| crystal | symmetry | case | experiment | functional | remark | result |
|---|---|---|---|---|---|---|
| tetragonal Lu$_{4}$CNO$_{2}$ | #139 | - | - | r²SCAN | - | volume 13 Å³/atom |
| fcc Pt | - | - | volume 15.09 Å³/atom (diffraction) | GFN1-xTB (tight binding) | - | volume 17 Å³/atom |
| Ni3Zn | Pm-3m | on the lattice of Ni3Al | - | MACE-MPA-0 (machine-learned potential) | without LO-TO splitting | top optical phonon 263 cm-1 |
| löllingite (FeAs$_{2}$) | - | under an applied pressure of 8 GPa | FeAs2 (Pnnm) at ambient pressure: volume 15.19 Å³/atom (diffraction) | PET-OMAD-S (machine-learned potential) | - | volume 14 Å³/atom |
| tetragonal MoCu$_{2}$ | #139 | keeping the NbCu$_{2}$ lattice | - | GGA-PBEsol | - | density of states within about 0.2 eV of the Fermi level 0.667 states/eV per atom; mean Fermi velocity 4.981 10⁵ m/s; Drude plasma energy (mean over directions) 6.505 eV; Drude plasma energy (in the basal plane) 7.261 eV; Drude plasma energy (along c) 4.636 eV; resistivity times mean free path, ρλ (mean over directions) 7.158 10⁻¹⁶ Ω m² |
| BaAgGe | P4/nmm | - | - | r²SCAN | - | resistivity times mean free path, ρλ (along c) 222.2 10⁻¹⁶ Ω m² |
| La3MgN | P4/mmm | - | - | WC | - | volume 26 Å³/atom |
| rhombohedral HfNbC$_{2}$ | #166 | (11$\bar{2}$0) biaxial strain, ε$_{∥}$ = +3%, ε$_{⊥}$ = 0 | - | PET-OMat-S (machine-learned potential) | - | energy relative to the unstrained cell 38.53 meV/atom; mean in-plane stress, positive in tension 16.25 GPa |
| tetragonal Li$_{2}$Bi$_{2}$O$_{2}$SSe | #99 | - | - | r2SCAN+D3(BJ) | without LO-TO splitting | top optical phonon 499 cm-1 |
| tetragonal ordered Mg$_{0.5}$Hg$_{0.5}$Te | #115 | biaxial ε$_{∥}$ = +1%, (001) plane | - | B3LYP+SOC | - | calculated smallest direct gap 1.204 eV; energy relative to the unstrained cell 0.924 meV/atom; mean in-plane stress, positive in tension 0.406 GPa |
| monoclinic LuGaNb$_{2}$O$_{8}$ | #8 | - | - | SevenNet-l3i5 (machine-learned potential) | - | energy of formation -2.6 eV/atom |
| tetragonal ordered ZrSi$_{1.5}$Ge$_{0.5}$C$_{2}$ | #119 | - | - | MACE-MPA-0 (machine-learned potential) | without LO-TO splitting | top optical phonon 598 cm-1 |
| orthorhombic MoAlO$_{4}$ | #65 | - | - | HSE | - | volume 10 Å³/atom |
| ZnSnSb2 | I-42d | +0.75% biaxial strain in the (110) plane | - | r²SCAN | - | energy relative to the unstrained cell 1.087 meV/atom; mean in-plane stress, positive in tension 0.731 GPa |
| orthorhombic Mg$_{3}$SSe$_{2}$ | #71 | biaxial ε$_{∥}$ = +2%, (001) plane | - | DD-RSH-CAM | - | calculated smallest direct gap 3.257 eV |
| cubic NaLi$_{2}$As | #225 | keeping the NaLi$_{2}$Sb lattice | - | HSE | - | calculated smallest direct gap 1.362 eV |